First-principles data

Compound & Space group & System & Method & Remark & Result & experiment \\
\hline
TaHfSe4 & P2/m & +2.25% shear strain between [010] and [001] & optB88-vdW & - & density of states within about 0.2 eV of the Fermi energy 0.362 states/eV per atom & - \\
CdS$_2$Zn & No. 115 & - & LDA & - & enthalpy of formation -0.77 eV/atom & - \\
AuPd$_2$ & No. 71 & +4.5% [100]/[010] shear strain & r²SCAN & - & density of states within about 0.2 eV of the Fermi energy 1.213 states/eV per atom; strain energy per atom 7.050 meV/atom; shear stress τ 3.134 GPa & - \\
O$_2$SSc$_2$ & No. 194 & under uniaxial strain of +0.5% in the [1$\bar{1}$00] direction & GGA-PBEsol & - & orientationally averaged effective hole mass (harmonic average) 0.859 m_e; strain energy per atom 0.144 meV/atom; uniaxial stress (+ tensile, − compressive) 0.843 GPa & - \\
Cd2STe & P3m1 & P3m1 order with 38% unlike pairs & PBE+D3(BJ) & - & relative energy vs. the P3m1 ordering with 25% heteroatomic pairs 1.317 meV/atom & - \\
FeO$_4$V & No. 22 & - & GGA-PBEsol & - & theoretical E$_{gap}$ 0.00 eV & FeO4V (phase I, P-1): band gap = 2.1 eV \\
HfN$_2$Zr & No. 160 & - & GGA-PBEsol & - & length of lattice vector a 3.459 Å; cell length c 16.97 Å; ρ 8.434 g cm⁻³; average nearest-neighbor distance 2.102 Å & - \\
Cr$_4$CsKO$_9$ & No. 12 & - & r²SCAN & - & maximum spin magnetic moment on a single atom 2.710 Bohr magnetons & - \\
MgZnSi2O6 & Cm & - & GGA-PBEsol & - & theoretical lowest direct bandgap 1.774 eV & - \\
In$_4$O$_{10}$SiSn & No. 38 & - & SevenNet-0+D3(BJ) (machine-learned potential) & - & atomic volume 13.5 Å³/atom & - \\
CrAsS4 & - & sheet & HSEsol & not the ground state & E$_{vac}$ − E$_{VBM}$ 6.83 eV & - \\
BiSe$_2$Tl & No. 166 & under 3 GPa & HSE & - & theoretical lowest direct bandgap 0.319 eV & - \\
C$_2$HfSi & No. 156 & lattice fixed to that of TiSiC$_2$ & GGA-PBEsol & - & theoretical lowest direct bandgap 0.747 eV & - \\
V2O5 & Cm & - & SevenNet-l3i5 (machine-learned potential) & - & atomic volume 12.7 Å³/atom & V2O5 (Pmmn): volume = 12.91 Å³/atom (diffraction) \\
HgIP & No. 160 & - & PBE+D4 & doubtful: it includes the strain energy of another functional's geometry & enthalpy of formation -0.02 eV/atom & - \\
cubic Ag2O & Pn-3m & - & HSE & - & theoretical lowest direct bandgap 1.120 eV & band gap = 1.2 eV (approximate value) \\